Simulation summary

According to DFT (r2SCAN), the (112̄0) Si₃BC₃P surface (#156) has a surface energy of 2.5 J/m2.
At the hybrid DFT (HSE06) level, SnS₂ (#194) shows a calculated least direct gap of 2.53 eV. Experiment gives SnS2 (CdI2 type (C6), P-3m1) a smallest direct gap of 2.88 eV (direct transition, optical absorption).
According to r2SCAN+rVV10, Ag2BiTaO6 (R-3) has a formation energy of -1.5 eV/atom.
At the RPBE level, the (110) Y₃Cu₄Sn₄ surface (#71) shows an adsorption energy of whole H2 in RPBE of -0.11 eV.
At the DFT (r2SCAN) level, SrNiGa2 (Cmcm) shows a volume of 20 Å³/atom.
At the DFT (PBE) level, the HO-Si-Si-CH₃ dimer structure shows a strain and crowding energy of 0.11 eV per dimer and an ionisation energy of 3.98 eV.
According to VASP (PBEsol with hybrid band edges), zinc-doped GaAs with a dopant concentration of 10^18.8 cm⁻³, annealed at 475 °C after growth at 600 °C, an anion share of 0.33 and a hydrogen partial pressure of 10^−1 bar has a log10 of the holes per cm³ of 18.80, an acceptor level of 0.0223 eV and a supersaturation of -0.122 eV.
According to r2SCAN+rVV10, Al₂TeSe₂ (#109) has a density of 4.00 g/cm³, an energy above competing phases of -18 meV/atom and a cohesive energy of 3.93 eV/atom.
According to DFT (r2SCAN), CrVO4-type TiPO₄ (#63) has a density of 3.55 g/cm³, an energy above competing phases of 19 meV/atom and a cohesive energy of 6.02 eV/atom.
According to HSE06 trap levels in a multiphonon trap-assisted tunnelling and Tsu-Esaki device model, threefold F in HfO2, 3 nm on 1.6 nm of SiO2 with a dipole of −0.2 V has a log10 of the gate leakage in A/cm² of -4.65.
At the DFT (r2SCAN) level, ZrNi₂Si₂ (#139) shows a volume of 14 Å³/atom. In the lab, ZrNi2Si2 (I4/mmm) shows a volume of 13.61 Å³/atom (diffraction).
At the band alignment in G0W0 (on r2SCAN's bands) level, the (110) MgSn₂O₅ surface (#63) shows an ionisation energy by G0W0 of 8.55 eV and an electron affinity by G0W0 at the most stable face of 4.11 eV.
According to DFT (r2SCAN), the (111) CrB-type NiB surface (NM calculation) has a surface energy of 1.7 J/m2.
According to DFT (r2SCAN), the (0001) Ag₃Hg₃Sn₄O₁₂ surface (#189) has a surface energy of 0.2 J/m2.
According to r2SCAN+rVV10, KRh₂As₂ (#139) has a magnetic moment of 0.0 μB/atom.
According to DFT (r2SCAN), Ba₃O(CO₄) (#62) has a formation energy of -2.5 eV/atom.
At the HSE (25% exact exchange in Si, 33% in Ge) defect energies with mass action level, gallium-doped germanium with a dopant concentration of 10^19.91 cm⁻³, grown at 760 °C under a hydrogen partial pressure of 10^−1 bar and subsequently annealed at 300 °C (remark: in holes, at the solubility limit) shows a log10 of the doping limit per cm³ of 20.61.
At the DFT (r2SCAN) level, Si: the Si(001) surface with 2 P, 1 Si and 1 H added, structure e33028 shows an energy from the start of -4.03 eV.
At the band alignment (HSE06, as a correction to r2SCAN+rVV10) level, the (101) SrSnO₃ surface (#74) (against: InP) shows a barrier for electrons from InP by HSE06 of 1.81 eV, a barrier for holes from InP by HSE06 of 0.35 eV and a limiting barrier from InP by HSE06 of 0.35 eV.
According to DFT (r2SCAN), HfSb2 (Pnnm) has a volume of 24 Å³/atom. In the lab, it shows a volume of 24.00 Å³/atom (diffraction).
At the r2SCAN+rVV10 level, LaBiOSe2 (P4/nmm) shows a density of 6.96 g/cm³, an energy above competing phases of -7 meV/atom and a cohesive energy of 4.93 eV/atom.
According to r2SCAN+rVV10, the (001) surface of CoIrCl6 (F222) (another cut, no spin) (remark: may be polar) has a surface energy of 0.5 J/m2.
At the DFT (r2SCAN) level, Hf₂CO₂ (#164) shows a bulk modulus of 243 GPa.
According to HSE (33% exact exchange) defect energies in mass action, GaAs, doped with 10^18.33 cm⁻³ Be, grown at 500 °C with anion share 0.5 (remark: an upper limit) has a log10 of the compensating charge per cm³ of 12.